Benchmark for CeNi2Si2 (I4/mmm)

Lattice constant c: calculated: DFT-r2SCAN 9.47 Å; DFT-PBEsol 9.422 Å | measured: 9.58 Å (diffraction); 9.576 Å (polycrystal, Guinier powder X-ray diffraction); 9.556 Å (diffraction)
Volume: calculated: DFT-PBEsol 15.01 Å³/atom; DFT-r2SCAN 15.36 Å³/atom; SevenNet-0 (machine-learned potential) 15.48 Å³/atom; MACE-MPA-0 (machine-learned potential) 15.61 Å³/atom; PET-OMat-S (machine-learned potential) 15.47 Å³/atom; DFT-PBE 15.55 Å³/atom | measured: 15.60 Å³/atom (diffraction); 15.49 Å³/atom (diffraction)
Band gap: calculated: MS2 0.00 eV; DFT-PBEsol 0.00 eV; DFT-r2SCAN 0.00 eV; HISS 0.00 eV; PW91 0.00 eV; DFT-HSE06 0.00 eV; PBEsol+SOC 0.00 eV; WC 0.00 eV; DFT (LDA) 0.00 eV; DFT-PBE 0.00 eV | measured: 0 eV (a metal, no gap)
Lattice constant a: calculated: DFT-PBEsol 3.991 Å; DFT-r2SCAN 4.017 Å | measured: 4.026 Å (diffraction); 4.035 Å (diffraction); 4.036 Å (polycrystal, Guinier powder X-ray diffraction)